At the PET-OMAD-S (machine-learned potential) level, YPt$_2$Ag (No. 139) shows a mean atomic volume of 17.6 A^3/atom.
At the r2SCAN+SOC level, MgHf$_3$C (No. 221) (on the lattice of MgTi3C) shows an electronic DOS in a window of about ±0.2 eV centered on the Fermi energy of 0.355 states/eV per atom.
At the PBEsol level, ordered Ga$_{0.75}$Al$_{0.25}$As$_{0.75}$Sb$_{0.25}$ (No. 160) shows a shear modulus (VRH average) of 36.25 GPa, a Young's modulus E in the Hill approximation of 91.43 GPa, an elastic stiffness constant C$_{11}$ of 117.0 GPa, an elastic stiffness constant C$_{12}$ of 41.74 GPa, an elastic stiffness constant C$_{13}$ of 32.07 GPa and an elastic stiffness constant C$_{33}$ of 128.3 GPa.
According to PET-OMAD-S (machine-learned potential), Ca$_3$Cu$_2$ (No. 71) (remark: without LO-TO splitting) has a maximum zone-center phonon frequency (no LO-TO splitting) of 190 cm⁻¹.
At the revPBE0 level, Cu2CdSnTe4 (I-42m) (-0.8% uniaxial strain along [001]) shows a mean atomic volume of 31.0 A^3/atom.
According to BEEF-vdW, SrCoSi (P4/nmm) has a ΔE$_f$ of -0.43 eV atom⁻¹.
At the OFR2 level, Cu2HfBr6 (R-3) (remark: doubtful) shows a hole eff. mass (directional harmonic avg.) of 1.142 mₑ.
At the HLE16 level, CuAgSe$_4$O$_{10}$ (No. 2) shows a largest single-site spin moment (m$_{max}$) of 0.007 μ_B.
At the HSE06 level, BiScF$_6$ (No. 148) shows a calculated E$_{gap}$ of 6.94 eV.
According to PBEsol, rhombohedral Cu2CoCa (R3m, rhombohedral) has a polycrystalline longitudinal sound velocity of 4.664 km/s, a transverse elastic wave velocity in the polycrystal of 2.543 km/s and a Debye temperature (elastic) of 327.4 K.
At the WC level, wurtzite InP (No. 186) shows a mean atomic volume of 25.3 A^3/atom. In the lab, InP (F-43m) shows a volume of 25.03 Å³/atom (diffraction).
According to BEEF-vdW, ZrVS4 (P2/m) (remark: doubtful: it relaxed to a cell whose proportions differ from the given one's by over 8%) has an electronic DOS in a window of about ±0.2 eV centered on the Fermi energy of 0.528 states/eV per atom, a spin polarization near the Fermi level of 97.64 % and a largest single-site spin moment (m$_{max}$) of 1.082 μ_B.
At the PBEsol+DMFT level, LT-TiPtGe shows a largest persistent d-electron local moment in the paramagnet of 0.018 μ_B and a max. instantaneous d moment of 1.573 μ_B.
At the PBEsol level, NaK2Br3 (I4/mmm) (on the lattice of NaK2Cl3) shows a static ε$_r$ of 5.3.
At the SevenNet-l3i5 (machine-learned potential) level, KGaO$_2$ (No. 194) shows an elastic stiffness constant C$_{44}$ of 40.05 GPa, a Hill-averaged Poisson ratio of 0.303, a polycrystalline longitudinal sound velocity of 5.983 km/s, a transverse elastic wave velocity in the polycrystal of 3.179 km/s and a Debye temperature (elastic) of 453.8 K.
According to SevenNet-l3i5 (machine-learned potential), MnAl2Si (P63/mmc) has a mean atomic volume of 13.5 A^3/atom.
At the mBJ level, Cd$_6$SeS$_5$ (No. 189) shows a conduction-band effective mass of 0.17 mₑ.
According to LDA, 1T-SnSe2 (P-3m1) (+3% uniaxial strain along [11-20]) has a lowest optical phonon frequency at Γ (imaginary shown as negative) of 130.8 cm⁻¹.
According to r2SCAN, AgHg$_2$InS$_4$ (No. 121) (remark: doubtful: the gap is so narrow that the bands may be inverted) has a hole eff. mass (directional harmonic avg.) of 0.129 mₑ.
According to SevenNet-l3i5 (machine-learned potential), Mn$_2$AlGe (No. 107) (-1% uniaxial strain along [110]) (remark: without LO-TO splitting) has a maximum zone-center phonon frequency (no LO-TO splitting) of 424 cm⁻¹.
At the HSE06 level, ordered Nb$_{0.5}$Ta$_{0.5}$SiC$_2$ (No. 156) shows a mean atomic volume of 12.2 A^3/atom.
At the HSE06 level, Nb$_5$Hf (No. 12) (remark: without LO-TO splitting) shows a maximum zone-center phonon frequency (no LO-TO splitting) of 197 cm⁻¹.
According to PET-MAD-S 1.6 (machine-learned potential), In4Ga2P3Sb3 (Pmm2) has a Debye temperature (elastic) of 252.9 K.
According to TPSS, Pt$_2$Fe$_5$Pd (No. 139) (remark: doubtful: it includes the strain energy of another functional's geometry) has a ΔE$_f$ of -0.07 eV atom⁻¹.
According to r2SCAN, Fe$_4$PtNi (No. 65) has a lowest optical phonon frequency at Γ (imaginary shown as negative) of 126.5 cm⁻¹.
According to HISS, SrCaP (No. 10) has an electronic DOS in a window of about ±0.4 eV centered on the Fermi energy of 0.391 states/eV per atom.
According to r2SCAN, Hg$_3$SeTe$_2$ (No. 44) (on the lattice of Cd3SeTe2) has a mean NN distance of 2.725 Å and an average Hg-site bond length (4 nearest neighbors) of 2.780 Å.
According to PET-MAD-S 1.6 (machine-learned potential), KLa2NbO6 (C2/m) (-2% biaxial strain in the (001) plane) (remark: without LO-TO splitting) has a maximum zone-center phonon frequency (no LO-TO splitting) of 762 cm⁻¹.
According to HISS, tetragonal scheelite BiVO4 (I41/a) (-3% biaxial strain in the (110) plane) has a calculated lowest direct bandgap of 3.669 eV.
At the SCAN+rVV10 level, HfTi3O8 (C222) (remark: doubtful: it includes the strain energy of another functional's geometry) shows a ΔE$_f$ of -3.56 eV atom⁻¹.
According to vdW-DF-cx, LuYTa$_2$O$_8$ (No. 3) has a mean atomic volume of 12.0 A^3/atom.
At the RS-DDH level, Pb$_2$SnBr$_6$ (No. 166) (at 1 GPa) shows a calculated lowest direct bandgap of 3.329 eV.